body-centered tetragonal ZnO | r2SCAN | mean atomic volume: 12.3 Å3/atom [experiment: ZnO (P63mc): volume = 11.90 Å³/atom (293 K, diffraction)]
RbHgF3 (space group R-3c, rhombohedral) | r2SCAN | mean atomic volume: 21.7 Å3/atom [experiment: RbHgF3 (Pm-3m): volume = 17.86 Å³/atom (diffraction)]
SrGaH5 (space group P4/nmm) | the Bethe-Salpeter equation (on r²SCAN's bands) | E_b^BSE (lowest singlet exciton): 0.331 eV | offset above S_1 of the lowest singlet exciton that is not optically dark: 331 meV | singlet–triplet energy gap ΔE_ST: 15.9 meV
MgIn2Te3 (space group I4/mmm, tetragonal), wavelength: 700, thickness: 10 | r²SCAN+rVV10 | CIE 1976 colour parameter b*: -1 | C* (CIE L*C*h): 4 | solar-weighted absorptance of a planar surface: 50 % | daylight transmittance at a film thickness of 10 nm: 29 % | width of the photon-energy range with indefinite permittivity: 0.60 eV | difference in reflectivity between polarization directions at a wavelength of 700 nm: 32 points
KMn4As3 (space group R-3m) | r²SCAN+rVV10 | separation ΔE between the top valence band and the next lower band at the hole band edge: 0.00 eV | minimum CB to CB+1 separation ΔE_min around the CBM: 0.21 eV | smallest energy separation to the next band among states near the valence band maximum: 0.00 eV
TiSi (space group Cmcm) | PBEsol | phonon-limited resistivity along the most conductive direction at 300 K: 13.99 μΩ·cm | resistivity anisotropy ρ_max/ρ_min: 1.20 | Ziman resistivity ρ_e-ph at T = 77 K: 1.17 μΩ·cm | temperature coefficient of resistivity (TCR) due to electron-phonon scattering at 300 K: 0.42 % per K | Drude scattering time τ at 300 K: 34.0 fs | plasma frequency (PBEsol): 3.07 eV
Ca(N3)2 (space group Fddd, orthorhombic) | r2SCAN | total magnetic moment per atom: 0.00 μB/atom
SrSn2N2 (space group R3m, rhombohedral) | r2SCAN | mean atomic volume: 19.8 Å3/atom
Rb2TeSeS (space group Cm) | HSE06 | calculated bandgap energy: 1.56 eV
Li4Ge5O12 (space group C2/c) | r2SCAN | enthalpy of formation: -1.99 eV per atom
1T-Nb2CS2 | r²SCAN+rVV10 | mass per unit volume: 5.41 g/cm^3 | energy relative to the most stable decomposition products: 36 meV/atom | E_coh per atom: 6.53 eV per atom | electronic density of states at the Fermi level N(E_F): 0.29 per eV per atom
Li3MgTeCl3 (space group R3m, rhombohedral) | r²SCAN+rVV10 | mean atomic volume: 23.9 Å3/atom
NbW (space group Cmmm, orthorhombic) | r2SCAN | smallest unscreened plasma frequency for any polarisation direction: 5.29 eV | highest Drude plasma frequency along any direction: 7.70 eV | rms group velocity of electrons at the Fermi energy: 6.69 10⁵ m/s | electron mean free path–resistivity product λρ_0: 7.9 10⁻¹⁶ Ω m² | resistivity–mean free path product along the most favorable axis: 5.9 10⁻¹⁶ Ω m² | resistivity–mean free path product along the least favorable axis: 13.7 10⁻¹⁶ Ω m²
delafossite Ag3Zn2SbO6 | r²SCAN+rVV10 | mean atomic volume: 12.9 Å3/atom
Ce2RuN4 (space group I4/mmm) | r2SCAN (remark: the magnetic order is undecided) | total magnetic moment per atom: 0.03 μB/atom
InBr (space group Cmcm) | r2SCAN | high-frequency dielectric constant ε_∞ (r2SCAN): 7.22 [experiment: electronic permittivity = 6.5]
La3P2I (space group Immm, orthorhombic) | r²SCAN+rVV10 | mean atomic volume: 29.4 Å3/atom
cubic antiperovskite Sr3PbO | HSE06 with spin-orbit coupling | signed inversion gap at the HSE06 level (positive if normal, negative if inverted): -0.29 eV | HSE06 band gap including spin–orbit coupling: 0.00 eV | topologically nontrivial band gap calculated with HSE06: 0.00 eV
IrPd6Pt9P2 (space group C2/m, monoclinic) | r2SCAN | mass per unit volume: 16.34 g/cm^3 | energy relative to the most stable decomposition products: 48 meV/atom | E_coh per atom: 5.16 eV per atom | electronic density of states at the Fermi level N(E_F): 0.92 per eV per atom
RbScF4 (space group P4/mmm, tetragonal) | r²SCAN+rVV10 | CBM effective mass: 1.71 m₀
Ba2Pt (space group R-3m, rhombohedral) | PBEsol | 300 K resistivity of 8-nm-wide square nanowires calculated with spin-orbit interaction: 69.7 μΩ·cm
Ta3NbN6 (space group Cmm2, orthorhombic) | r2SCAN | mass per unit volume: 11.69 g/cm^3 | energy relative to the most stable decomposition products: 70 meV/atom | E_coh per atom: 7.12 eV per atom | electronic density of states at the Fermi level N(E_F): 0.21 per eV per atom
La2Th3Al3C (space group P63/mcm) | r²SCAN+rVV10 | mass per unit volume: 7.48 g/cm^3 | energy relative to the most stable decomposition products: 84 meV/atom | E_coh per atom: 5.47 eV per atom | electronic density of states at the Fermi level N(E_F): 0.89 per eV per atom
Li3(N3)Br2 (space group C2/m, monoclinic) | r2SCAN (remark: without LO-TO splitting) | highest-frequency Γ mode without LO–TO splitting: 2188 cm^-1